{"compound": "Mg2Si", "space_group": "Fm-3m", "system": "+2% uniaxial strain along [111], other dimensions held", "method": "DFT (r2SCAN)", "calculated electronic band gap [eV]": 0.40, "experiment": "unstrained Mg2Si (Fm-3m): band gap = 0.8 eV (approximate value)"}
{"compound": "trigonal AlPSeSi", "space_group": "#156", "method": "SCAN+rVV10", "calculated electronic band gap [eV]": 1.07}
{"compound": "rhombohedral GaNaO2", "space_group": "#166", "method": "WC", "calculated electronic band gap [eV]": 1.28}
{"compound": "orthorhombic BrClCuLi4N", "space_group": "#44", "method": "DFT (PBEsol)", "calculated electronic band gap [eV]": 1.09}
{"compound": "4H-S2Sn", "space_group": "#186", "system": "+0.75% shear strain between [1-100] and [11-20]", "method": "TASK", "calculated electronic band gap [eV]": 2.19, "experiment": "unstrained S2Sn (4-layer polytype, P63mc): band gap = 2.22 eV (optical absorption)"}
{"compound": "rhombohedral Ba2GeNi", "space_group": "#160", "method": "BEEF-vdW", "calculated electronic band gap [eV]": 0.00}
{"compound": "orthorhombic AuInSn", "space_group": "#46", "method": "DFT-LDA", "calculated electronic band gap [eV]": 0.00}
{"compound": "monoclinic O6Ra2SrW", "space_group": "#12", "method": "DD-RSH-CAM+SOC", "calculated electronic band gap [eV]": 5.58}